First-principles data

Calculations on Sr3In2O6 [I4/mmm] (+0.75% biaxial strain in the (001) plane) with HSE06 hybrid DFT yield a calculated Eg^dir of 2.970 eV. Calculations on Cu4AlGa3Te8 [P1] with r2SCAN meta-GGA yield a calculated Eg^dir of 0.555 eV. When CuAl0.25Ga0.75Te2 (alloy, I-42d) is measured, the band gap is 1.34 eV (nanostructure). With GW (G₀W₀@PBE), we obtain for cubic double perovskite BYNO (+1% uniaxial strain along [111]) a calculated Eg^dir of 4.441 eV. Experiment gives unstrained Ba2YNbO6 (Fm-3m) a band gap of 3.8 eV (powder, diffuse reflectance). Calculations on In4Ga2AlP7 [R3m] (+0.5% uniaxial strain along [1-100]) with HSE06 hybrid DFT yield a calculated Eg^dir of 1.558 eV. With HISS+SOC, we obtain for Ga7AsSb6 [I-4m2] (on the lattice of In7AsSb6) (remark: doubtful: the gap is so narrow that the bands may be crossed or inverted) a calculated Eg^dir of 0.055 eV. With DFT-LDA, we obtain for Cu2InAlO4 [P2/m] (+1% biaxial strain in the (100) plane) a calculated Eg^dir of 1.120 eV. Calculations on lithium hexafluorohafnate (Li2HfF6) [P-31m] (at 6 GPa) with GW (G₀W₀@HSE06) yield a calculated Eg^dir of 12.89 eV. With LMBJ, we obtain for C4H6N6Se3 [C2/c] a calculated Eg^dir of 1.837 eV. With HSE06 hybrid DFT, we obtain for ordered Ta1.5Nb0.5O5 [Cm] a calculated Eg^dir of 3.309 eV. With HSE06+D3(BJ), we obtain for C5H6N2O5 [P-1] a calculated Eg^dir of 3.893 eV and a harmonic mean of the directional hole effective masses of 2.270 m0. Calculations on In3Al2Sb4As [Imm2] with B3PW91 yield a calculated Eg^dir of 1.091 eV. With HSE06 hybrid DFT, we obtain for scandium(III) selenide (Sc2Se3) [Fddd] (-1% biaxial strain in the (001) plane) a calculated Eg^dir of 1.400 eV, an energy relative to the unstrained structure of 1.354 meV per atom and a mean in-plane stress σ∥ (positive = tensile) of -1.156 GPa. Experimentally, unstrained Sc2Se3 (Fddd) has a band gap of 2.13 eV. Calculations on Al3BNP3 [Cm] with DFT (PBEsol) (remark: doubtful: the gap is so narrow that the bands may be crossed or inverted) yield a calculated Eg^dir of 0.077 eV. Calculations on Ca2GaNbO6 [I4/m] (on the lattice of Sr2GaNbO6) with DD-r²SCANH yield a calculated Eg^dir of 5.823 eV. With MS1, we obtain for Cs2LiBiCl6 [Fm-3m] (on the lattice of Cs2LiInCl6) a calculated Eg^dir of 4.303 eV. With SOGGA11-X, we obtain for Mg2Zn2S2TeSe [Pm] (on the lattice of Mg2Cd2S2TeSe) a calculated Eg^dir of 3.579 eV and a median optical excitation energy of 8.200 eV. With GW (G₀W₀@r²SCAN), we obtain for C8H7BrO2Ru [P-1] a calculated Eg^dir of 4.924 eV. With DFT-LDA, we obtain for Sn2As2Te5 [P-3m1] (-1% biaxial strain in the (0001) plane) a calculated Eg^dir of 0.229 eV. With r²SCAN+D3(BJ), we obtain for Ga2Si4O11 [P-1] a calculated Eg^dir of 4.291 eV. With N12-SX, we obtain for LaClAt2 [R3m] (+3% biaxial strain in the (0001) plane) a calculated Eg^dir of 2.886 eV and a harmonic mean of the directional hole effective masses of 0.520 m0. Calculations on InAl3AsSb3 [P3m1] with SCAN yield a calculated Eg^dir of 0.503 eV. Calculations on In5AlP5Sb [Pmm2] (-2% uniaxial strain along [100]) with DFT-LDA (remark: doubtful: the gap is so narrow that the bands may be crossed or inverted) yield a calculated Eg^dir of 0.157 eV. Calculations on C6H3F5O3Se [P-1] (at 0.5 GPa) with PBEsol+D3 yield a calculated Eg^dir of 3.142 eV. Calculations on chloranil (C6Cl4O2) (+0.75% biaxial strain in the (001) plane) with rVV10 yield a calculated Eg^dir of 1.339 eV.